tetragonal PbPt<sub>24</sub>Ni<sub>6</sub>Er (P4/mmm) | r2SCAN (remark: 4f moments left out; the magnetic order is undecided) | maximum local magnetic moment 1.23 Bohr magnetons | magnetization 0.27 T | spin polarization ratio at the Fermi energy (absolute value) 4 % | energy of the lowest non-ferromagnetic order relative to the ferromagnetic state 3 meV per magnetic atom
cubic Al<sub>2</sub>NiFe (Fm-3m) | r2SCAN | maximum local magnetic moment 1.50 Bohr magnetons | magnetization 0.00 T | spin polarization ratio at the Fermi energy (absolute value) 0.00 % | energy of the lowest non-ferromagnetic order relative to the ferromagnetic state -107 meV per magnetic atom
tetragonal Mn<sub>10</sub>B<sub>4</sub>AsP (I422) | r2SCAN | maximum local magnetic moment 2.46 Bohr magnetons | magnetization 1.53 T | spin polarization ratio at the Fermi energy (absolute value) 46 % | energy of the lowest non-ferromagnetic order relative to the ferromagnetic state 26 meV per magnetic atom
hexagonal Ni<sub>3</sub>V<sub>2</sub>Si (P6<sub>3</sub>/mmc) | r2SCAN | maximum local magnetic moment 1.28 Bohr magnetons | magnetization 0.64 T | spin polarization ratio at the Fermi energy (absolute value) 2 % | energy of the lowest non-ferromagnetic order relative to the ferromagnetic state 9.9 meV per magnetic atom
VNiPt2 (I4/mmm) | r2SCAN | maximum local magnetic moment 1.04 Bohr magnetons | magnetization 0.00 T | spin polarization ratio at the Fermi energy (absolute value) 0.00 % | energy of the lowest non-ferromagnetic order relative to the ferromagnetic state -23 meV per magnetic atom
rhombohedral NiSiO<sub>3</sub> (R-3) | r2SCAN | maximum local magnetic moment 1.64 Bohr magnetons | magnetization 0.00 T | energy of the lowest non-ferromagnetic order relative to the ferromagnetic state -6 meV per magnetic atom
monoclinic V<sub>2</sub>Y<sub>2</sub>Si<sub>3</sub>O<sub>12</sub> (C2/c) | r²SCAN+U+rVV10 | maximum local magnetic moment 1.46 Bohr magnetons | magnetization 0.00 T | energy of the lowest non-ferromagnetic order relative to the ferromagnetic state -5 meV per magnetic atom
monoclinic Cu<sub>3</sub>Rb<sub>2</sub>O<sub>4</sub> (C2/m) | r²SCAN+U | maximum local magnetic moment 0.64 Bohr magnetons | magnetization 0.00 T | energy of the lowest non-ferromagnetic order relative to the ferromagnetic state -98 meV per magnetic atom
monoclinic AgSr<sub>4</sub>O<sub>6</sub> (C2/c) | r2SCAN | maximum local magnetic moment 0.27 Bohr magnetons | energy of the lowest non-ferromagnetic order relative to the ferromagnetic state -3.2 meV per magnetic atom
triclinic Cu<sub>5</sub>ZnGe<sub>5</sub>O<sub>18</sub>C (P1) | r²SCAN+U | maximum local magnetic moment 0.70 Bohr magnetons | magnetization 0.00 T | energy of the lowest non-ferromagnetic order relative to the ferromagnetic state -21.3 meV per magnetic atom
monoclinic CrAg<sub>3</sub>F<sub>6</sub> (P2<sub>1</sub>/c) | r2SCAN (remark: the magnetic order is undecided) | maximum local magnetic moment 2.40 Bohr magnetons | magnetization 0.25 T | energy of the lowest non-ferromagnetic order relative to the ferromagnetic state 0.0 meV per magnetic atom
trigonal MnHfAs<sub>2</sub> (P3m1) | r2SCAN | maximum local magnetic moment 4.03 Bohr magnetons | magnetization 0.00 T | energy of the lowest non-ferromagnetic order relative to the ferromagnetic state -111 meV per magnetic atom
KTiRu2O6 (Cmcm) | r2SCAN (remark: the magnetic order is undecided) | maximum local magnetic moment 0.29 Bohr magnetons | magnetization 0.08 T | spin polarization ratio at the Fermi energy (absolute value) 100 % | energy of the lowest non-ferromagnetic order relative to the ferromagnetic state 0.0 meV per magnetic atom
orthorhombic Mo<sub>2</sub>La<sub>2</sub>O<sub>7</sub> (Pnnm) | r²SCAN+U | maximum local magnetic moment 0.85 Bohr magnetons | magnetization 0.00 T | energy of the lowest non-ferromagnetic order relative to the ferromagnetic state -181 meV per magnetic atom
monoclinic Ni<sub>11</sub>O<sub>12</sub> (C2) | r²SCAN+U | maximum local magnetic moment 1.67 Bohr magnetons | magnetization 0.22 T | energy of the lowest non-ferromagnetic order relative to the ferromagnetic state -45.5 meV per magnetic atom
cubic Mn (I-43m) | r2SCAN | maximum local magnetic moment 3.93 Bohr magnetons | magnetization 0.30 T | spin polarization ratio at the Fermi energy (absolute value) 14 % [expt.: ordered moment = 1.9 μB (α, for Mn, site I, low temperature)]
Ca2Sc3RuSn2 (P4/mmm) | r2SCAN (remark: the magnetic order is undecided) | maximum local magnetic moment 0.33 Bohr magnetons | magnetization 0.00 T | spin polarization ratio at the Fermi energy (absolute value) 0.00 % | energy of the lowest non-ferromagnetic order relative to the ferromagnetic state -3 meV per magnetic atom
rhombohedral BaNi<sub>2</sub>As<sub>2</sub>O<sub>8</sub> (R-3) | r²SCAN+U+rVV10 | maximum local magnetic moment 1.71 Bohr magnetons | magnetization 0.00 T | energy of the lowest non-ferromagnetic order relative to the ferromagnetic state -4 meV per magnetic atom [expt.: ordered moment = 2 μB (for Ni, 4.2 K, neutron diffraction)]
orthorhombic RhZnF<sub>7</sub> (Imma) | r2SCAN (remark: the magnetic order is undecided) | maximum local magnetic moment 0.96 Bohr magnetons | magnetization 0.18 T
orthorhombic ZnY<sub>24</sub>Ca<sub>16</sub>Ge<sub>23</sub> (Amm2) | r2SCAN (remark: the magnetic order is undecided) | maximum local magnetic moment 0.31 Bohr magnetons | magnetization 0.03 T | spin polarization ratio at the Fermi energy (absolute value) 14 % | energy of the lowest non-ferromagnetic order relative to the ferromagnetic state -6 meV per magnetic atom
monoclinic NbTiGdO<sub>6</sub> (P2<sub>1</sub>/c) | HSE06 (remark: the magnetic order is undecided) | maximum local magnetic moment 6.87 Bohr magnetons | magnetization 0.00 T | energy of the lowest non-ferromagnetic order relative to the ferromagnetic state 0.0 meV per magnetic atom
monoclinic CrCl<sub>2</sub> (C2/m) | r²SCAN+U+rVV10 | maximum local magnetic moment 3.44 Bohr magnetons | magnetization 0.00 T | energy of the lowest non-ferromagnetic order relative to the ferromagnetic state -16 meV per magnetic atom [expt.: CrCl2 (distorted rutile, Pnnm): ordered moment = 3.86 μB (for Cr)]
Cu2SiO4 (I41/amd) | r²SCAN+U | maximum local magnetic moment 0.71 Bohr magnetons | magnetization 0.00 T | energy of the lowest non-ferromagnetic order relative to the ferromagnetic state -7 meV per magnetic atom
triclinic KV<sub>2</sub>Mo<sub>2</sub>O<sub>12</sub>As (P-1) | r²SCAN+rVV10 | maximum local magnetic moment 1.41 Bohr magnetons | magnetization 0.00 T | energy of the lowest non-ferromagnetic order relative to the ferromagnetic state -13 meV per magnetic atom